First-principles data

## rhombohedral Sb2Te3 (#166), -3% (0001) biaxial strain
MACE-MPA-0+D3(BJ) (machine-learned potential) results
remark: without LO-TO splitting
highest Γ-point phonon frequency: 182 cm-1
lab value: unstrained Sb2Te3 (rhombohedral, R-3m): highest zone-centre phonon 165 cm⁻¹ (Raman spectroscopy)